{"compound": "Ge4H", "system": "2D slab", "method": "r2SCAN meta-GGA", "VBM depth below vacuum [eV]": 4.4}
{"compound": "ordered GaSe0.5S0.5", "space_group": "R3m, No. 160", "system": "2D slab, 2-layer slab", "method": "HSE06@PBE", "remark": "doubtful", "VBM depth below vacuum [eV]": 6.4}
{"compound": "MgFeF4(100) slab", "space_group": "Cmmm, No. 65", "system": "film thickness 10.0 Å", "method": "PBE+U", "maximum local spin moment [μB]": 3.638}
{"compound": "ordered AlP0.4As0.6(010) slab", "space_group": "Cm, No. 8", "system": "film thickness 4.0 Å", "method": "revPBE+D3(BJ)", "VBM depth below vacuum [eV]": 5.7}
{"compound": "Zr2N(001) slab", "space_group": "P4_2/mnm, No. 136", "system": "film thickness 4.9 Å", "method": "DFT (PBEsol)", "nearest-neighbor distance averaged over all atoms [Å]": 2.120, "distance between the top and bottom atomic planes of the slab [Å]": 3.139, "separation of the closest pair of atoms [Å]": 2.069}
{"compound": "chalcopyrite CdSnAs2", "method": "HSE06+D3(BJ)", "calculated band-gap energy [eV]": 0.2, "expt.": "band gap = 0.26 eV"}
{"compound": "CsCd4P3(11-20) slab", "space_group": "R-3m, No. 166", "system": "film thickness 4.3 Å", "method": "PBE+D3(BJ)", "VBM depth below vacuum [eV]": 3.0}
{"compound": "Sn3Si2CGe4", "space_group": "Imm2, No. 44", "method": "PET-OMat-S (machine-learned potential)", "mean atomic volume [Å^3/atom]": 23}
{"compound": "TiNbRu2(110) slab", "space_group": "P4/mmm, No. 123", "system": "film thickness 6.5 Å", "method": "revPBE", "remark": "doubtful", "density of states within about 0.2 eV of the Fermi energy [states/eV per atom]": 0.769}
{"compound": "hexagonal Pd2Ge", "space_group": "P-62m", "system": "(10-10) surface, 5.8 Å film", "method": "DFT (PBEsol)", "nearest-neighbor distance averaged over all atoms [Å]": 2.487, "distance between the top and bottom atomic planes of the slab [Å]": 4.233, "separation of the closest pair of atoms [Å]": 2.475}
{"compound": "GeCrTe3", "system": "2D slab", "method": "DFT (PBEsol)", "formation energy per atom [eV atom⁻¹]": -0.1}
{"compound": "Si5GeAs3P3", "system": "sheet", "method": "PET-OMAD-S (machine-learned potential)", "E_mix (reference: Ge2AsP and Si2AsP sheets of the same type) [meV atom⁻¹]": 9.582}
{"compound": "double perovskite LiLa2TaO6", "method": "DFT (PBEsol)", "separation of the closest pair of atoms [Å]": 1.985}
{"compound": "ordered Hf0.25Zr0.5Ti0.25O2", "space_group": "I-4, No. 82", "system": "neutral missing zirconium atom (v_Zr) (4-fold site), 24-atom simulation cell", "method": "revTPSS", "total spin magnetic moment of the cell [μB]": 4, "maximum local spin moment [μB]": 0.430}
{"compound": "ferroelectric LiTaO3", "space_group": "R3c", "method": "HSE06 hybrid DFT", "calculated band-gap energy [eV]": 5.2, "expt.": "band gap = 4.6 eV"}
{"compound": "KCaCO3F(11-20) slab", "space_group": "P-6m2, No. 187", "system": "film thickness 5.2 Å", "method": "vdW-DF2", "VBM depth below vacuum [eV]": 5.8}
{"compound": "ordered In0.5Sc0.5N", "space_group": "P3m1, No. 156", "system": "neutral interstitial indium (In_i), -1% biaxial (0001) strain, 36-atom supercell, elemental reference states", "method": "revPBE", "remark": "doubtful: it includes the strain energy of another functional's geometry", "formation enthalpy [eV]": 6.9}
{"compound": "Mg3AsP", "space_group": "Cmme, No. 67", "method": "PW91", "hole eff. mass (directional harmonic avg.) [mₑ]": 0.480}
{"compound": "Al5GaN6", "space_group": "P31m, No. 157", "system": "neutral interstitial nitrogen (N_i), 36-atom simulation cell", "method": "DFT (PBE)", "calculated largest energy gap near the Fermi level [eV]": 1.655, "calculated highest occupied to lowest unoccupied eigenvalue gap [eV]": 0.420}
{"compound": "ordered Hf0.5Ti0.5Si", "space_group": "Pmc2_1, No. 26", "system": "zirconium-for-titanium substitution (Zr_Ti), 25% Zr doping", "method": "rev-vdW-DF2", "density of states within about 0.4 eV of the Fermi energy [states/eV per atom]": 0.356}
{"compound": "In3GaAs2Sb2", "space_group": "R3m", "system": "neutral Ga vacancy, 32-atom cell", "method": "DFT (PBE)", "average outward displacement of the defect's nearest neighbors [Å]": -0.256, "displacement d_max of the most displaced host atom [Å]": 0.405}
{"compound": "PtAuIn4(11-20) slab", "space_group": "R-3m, No. 166", "system": "film thickness 4.6 Å", "method": "DFT (PBEsol)", "calculated band-gap energy [eV]": 0.0}
{"compound": "Co3Sn2S2", "space_group": "R-3m", "method": "DFT (PBE)", "mean atomic volume [Å^3/atom]": 16, "expt.": "volume = 15.54 Å³/atom (diffraction)"}
{"compound": "ordered Ba0.5Sr0.5Zr0.5Ti0.5O3", "space_group": "I-4, No. 82", "method": "r2SCAN meta-GGA", "θ_D^el [K]": 578.9}
{"compound": "Cd2Hg2ZnS5", "space_group": "Imm2", "system": "(100) surface, 8.1 Å film", "method": "DFT (PBEsol)", "CBM depth below vacuum [eV]": 4.5}
{"compound": "SnSiO4", "space_group": "I41/amd", "method": "HSE06@PBE", "calculated largest energy gap near the Fermi level [eV]": 3.722, "calculated highest occupied to lowest unoccupied eigenvalue gap [eV]": 3.722}
{"compound": "Ga2YInAl2N6", "space_group": "Cm, No. 8", "method": "DFT (PBEsol)", "remark": "doubtful", "hole eff. mass (directional harmonic avg.) [mₑ]": 0.829}
{"compound": "B3N2P", "space_group": "Cm", "system": "neutral P-on-N antisite (site 4 of 4), 36-atom cell, from the pure elements", "method": "WC", "remark": "doubtful: it includes the strain energy of another functional's geometry", "formation enthalpy [eV]": 3.8}
{"compound": "MgAl", "space_group": "R-3m, No. 166", "method": "DFT-LDA", "mean atomic volume [Å^3/atom]": 19}
{"compound": "Al2NP(11-20) slab", "space_group": "P3m1, No. 156", "system": "film thickness 5.2 Å", "method": "DFT (PBEsol)", "CBM depth below vacuum [eV]": 4.0}
{"compound": "B2Te5", "space_group": "I4/m, #87", "system": "Zn-for-B substitution, 25% Zn", "method": "DFT (PBE)", "length of lattice vector a [Å]": 7.843, "c-axis length [Å]": 6.399, "doped-site bond distance d_avg, averaged over the 4 nearest neighbours [Å]": 2.622, "ΔV_atom/V_atom [%]": 0.272}
{"compound": "InGaSe2", "space_group": "P63mc", "system": "sheet, 3 layers", "method": "optB88-vdW", "remark": "doubtful", "CBM depth below vacuum [eV]": 4.6}